First-principles data

Experimentally, TiFe (Pm-3m) has a = 2.976 Å (superlattice lines not definitely detectable, X-ray diffraction). Within r²SCAN-L, CsCl-type TiFe is found to have a lattice parameter along the a axis of 2.946 Å. In experiments on Ga2O3 (C2/m), a = 12.226, b = 3.039, c = 5.808 Å (295 K, powder X-ray diffraction, on the paper's own axes). Within BEEF-vdW, beta-Ga2O3 is found to have a lattice parameter along the a axis of 12.509 Å, a lattice parameter b of 3.097 Å, a length of lattice vector c of 5.897 Å and an angle β between lattice vectors a and c of 103.67 degrees. Measurements on MnP4 (P-1) find a = 5.861, b = 5.104, c = 5.836 Å (diffraction, on the paper's own axes). Within LDA, 2-MnP4 is found to have a lattice parameter along the a axis of 5.031 Å, a lattice parameter b of 5.734 Å, a length of lattice vector c of 5.772 Å, an angle between the b and c axes of 107.38 degrees, an angle β between lattice vectors a and c of 115.88 degrees and a γ of 93.91 degrees. inverse spinel NiFe2O4 (space group Imma, orthorhombic) was studied in PBE+D3 (remark: D3 may have made this false), where its lattice parameter along the a axis equals 5.853 Å, its lattice parameter b equals 5.900 Å and its length of lattice vector c equals 8.240 Å. Experiment gives ZnS (F-43m) a = 5.4 Å (sphalerite 3C, cubic cell). Within r²SCAN+rVV10, zinc-blende ZnS (space group F-43m) is found to have a lattice parameter along the a axis of 5.369 Å. Experiment gives SnS (Pnma) a = 11.19, b = 3.98, c = 4.33 Å (295 K, synchrotron powder XRD, on the paper's own axes). α-SnS (space group Pnma) was studied in RPBE, where its lattice parameter along the a axis equals 12.230 Å, its lattice parameter b equals 4.024 Å and its length of lattice vector c equals 4.729 Å. Experimentally, Ru2MnSi (Fm-3m) has a = 5.887 Å (L21, 298 K). Within HSE06, Heusler Ru2MnSi (space group Fm-3m, cubic) is found to have a lattice parameter along the a axis of 5.887 Å. Measurements on Mn15Si26 (I-42d) find a = 5.525 Å (298 K). Nowotny chimney-ladder Mn15Si26 was studied in BEEF-vdW, where its lattice parameter along the a axis equals 5.485 Å and its length of lattice vector c equals 64.946 Å. Experimentally, Mn2O3 (Pbca) has a = 9.405, b = 9.423, c = 9.416 Å (diffraction, on the paper's own axes). orthorhombic Mn2O3 (space group Pbca, orthorhombic) was studied in PBE0, where its lattice parameter along the a axis equals 9.408 Å, its lattice parameter b equals 9.460 Å and its length of lattice vector c equals 9.364 Å. Experiment gives Mg4Ta2O9 (P-3c1) a = 5.17, c = 14.143 Å (Nb2Mn4O9 type). corundum-type Mg4Ta2O9 (space group P-3c1) was studied in optB88-vdW, where its lattice parameter along the a axis equals 5.184 Å and its length of lattice vector c equals 14.110 Å. Measurements on TmAu3 (Pmmn) find a = 5.068, b = 6.03, c = 4.93 Å (diffraction, on the paper's own axes). Within r²SCAN+D3, orthorhombic TmAu3 (space group Pmmn, orthorhombic) is found to have a lattice parameter along the a axis of 4.936 Å, a lattice parameter b of 6.014 Å and a length of lattice vector c of 5.064 Å. In the lab, EuTiO3 (Pm-3m) shows a = 3.905 Å (cubic perovskite, 300 K, synchrotron powder x-ray diffraction). Within optB86b-vdW, cubic EuTiO3 is found to have a lattice parameter along the a axis of 3.899 Å. In the lab, HgCl2 (Pnma) shows a = 12.776, b = 5.986, c = 4.333 Å (on the paper's own axes). Within HSEsol, orthorhombic HgCl2 (space group Pnma, orthorhombic) is found to have a lattice parameter along the a axis of 12.876 Å, a lattice parameter b of 5.967 Å and a length of lattice vector c of 4.318 Å. When InPS4 (I-4) is measured, a = 5.59 Å (tetragonal). tetragonal InPS4 (space group I-4, tetragonal) was studied in RPBE, where its lattice parameter along the a axis equals 6.080 Å and its length of lattice vector c equals 9.287 Å. In experiments on Ni2MnIn (Fm-3m), a = 6.068 Å. Ni2MnIn (space group Fm-3m) was studied in LDA, where its lattice parameter along the a axis equals 5.878 Å. In the lab, EuMnO3 (Pnma) shows a = 5.866, b = 7.448, c = 5.34 Å (diffraction, on the paper's own axes). Within r²SCAN0, perovskite EuMnO3 is found to have a lattice parameter along the a axis of 5.845 Å, a lattice parameter b of 7.405 Å and a length of lattice vector c of 5.341 Å. triclinic Tl4Nb2S11 (space group P-1, triclinic) was studied in HSEsol, where its lattice parameter along the a axis equals 7.830 Å, its lattice parameter b equals 8.909 Å, its length of lattice vector c equals 13.100 Å, its angle between the b and c axes equals 72.61 degrees, its angle β between lattice vectors a and c equals 88.90 degrees and its γ equals 85.25 degrees. In the lab, CuSO4 (Pnma) shows a = 8.409, b = 6.709, c = 4.833 Å (crystal structure refinement, on the paper's own axes). Within LAK, orthorhombic CuSO4 (space group Pnma, orthorhombic) is found to have a lattice parameter along the a axis of 8.452 Å, a lattice parameter b of 6.701 Å and a length of lattice vector c of 4.865 Å. In experiments on La3CuGeSe7 (P63), a = 10.62 Å (hexagonal). Within vdW-DF3-opt2, La3CuGeSe7 (space group P63) is found to have a lattice parameter along the a axis of 10.693 Å and a length of lattice vector c of 6.134 Å. In experiments on BeCl2 (Ibam), a = 5.285, b = 9.807, c = 5.227 Å (diffraction, on the paper's own axes). Within vdW-DF3-opt2, alpha-BeCl2 (space group Ibam) is found to have a lattice parameter along the a axis of 5.105 Å, a lattice parameter b of 9.630 Å and a length of lattice vector c of 5.208 Å. In experiments on NbB (Cmcm), a = 3.296, b = 8.722, c = 3.165 Å (polycrystal, 295 K, powder X-ray diffraction, on the paper's own axes). Within r²SCAN+rVV10, CrB-type NbB is found to have a lattice parameter along the a axis of 3.294 Å, a lattice parameter b of 8.729 Å and a length of lattice vector c of 3.162 Å. When ZnSiAs2 (I-42d) is measured, a = 5.61, c = 10.88 Å (chalcopyrite, 298 K). Within r²SCAN+rVV10, chalcopyrite ZnSiAs2 is found to have a lattice parameter along the a axis of 5.586 Å and a length of lattice vector c of 10.893 Å. As measured, KV4O10 (Cmcm) has a = 3.678, b = 11.612, c = 18.633 Å (diffraction, on the paper's own axes). Within BEEF-vdW, KV4O10 (space group Cmcm) is found to have a lattice parameter along the a axis of 3.665 Å, a lattice parameter b of 11.498 Å and a length of lattice vector c of 20.443 Å. When CsAuCl3 (I4/mmm) is measured, a = 7.49, c = 10.87 Å (tetragonal perovskite superlattice). tetragonal CsAuCl3 perovskite was studied in r²SCAN+rVV10, where its lattice parameter along the a axis equals 7.342 Å and its length of lattice vector c equals 10.799 Å.